According to HSE06+BSE, MgAl2SiO6 (space group R3, no. 146) has a refractive index at 589 nm with excitons of 1.808.

According to HSE06+BSE, Sr3AlO4F (space group I4/mcm, no. 140) has a refractive index at 589 nm with excitons of 1.877.

At the HSE06+BSE level, Ba2La2O5 (space group P4/mmm, no. 123) (using the Ba2Y2O5 cell parameters) shows a refractive index at 589 nm with excitons of 2.136.

At the HSE06+BSE level, Ag4SF2 (space group I4/mmm, no. 139) shows a refractive index at 589 nm with excitons of 2.439.

According to G0W0+BSE, ZnAl2O4 spinel (space group Fd-3m) (+3.6% biaxial strain in the (111) plane, other dimensions held) has a refractive index at 589 nm with excitons of 1.818. In the lab, unstrained ZnAl2O4 (gahnite, Fd-3m) shows a refractive index of 1.8 (at 589 nm, approximate value).

At the HSE06+BSE level, SrHfPb2O6 (space group F-43m) shows a refractive index at 589 nm with excitons of 2.388.

According to HSE06+BSE, Si2N2O (space group Cmc21, no. 36) (+1.2% shear, axes [100] and [010]) has a refractive index at 589 nm with excitons of 1.881. In experiments on unstrained Si2N2O (sinoite, Cmc21), the refractive index is 1.855 (at 589 nm, middle principal value).

According to HSE06+BSE, BaGa2B2O7 (space group Cmcm) (-4.5% biaxial strain in the (001) plane) has a refractive index at 589 nm with excitons of 1.837.

At the HSE06+BSE level, CaTi2O4-type MgAl2O4 shows a refractive index at 589 nm with excitons of 1.799. Measurements on MgAl2O4 (Fd-3m) find a refractive index of 1.718 (powder, at 589 nm, grain immersion).

At the HSE06+BSE level, SrMg2O3 (space group Immm, no. 71) (using the BaMg2O3 cell parameters) shows a refractive index at 589 nm with excitons of 1.968.

According to HSE06+BSE, H4GeNCl3 (space group R3) has a refractive index at 589 nm with excitons of 2.297.

According to HSE06+BSE, LuHI2 (space group P63/mmc, no. 194) (-0.8% axial strain in the [11-20] direction) has a refractive index at 589 nm with excitons of 2.591.

At the G0W0+BSE level, KLiZn3O4 (space group Cm, no. 8) shows a refractive index at 589 nm with excitons of 2.008.

According to HSE06+BSE, Ag4SeF2 (space group I4/mmm, no. 139) has a refractive index at 589 nm with excitons of 2.461.

According to HSE06+BSE, NaMg2AlSeS3 (space group Cm, no. 8) (under biaxial strain of -2% in the (010) plane) has a refractive index at 589 nm with excitons of 2.306.

At the HSE06+BSE level, Ga2Al3N5 (space group Imm2) shows a refractive index at 589 nm with excitons of 2.277.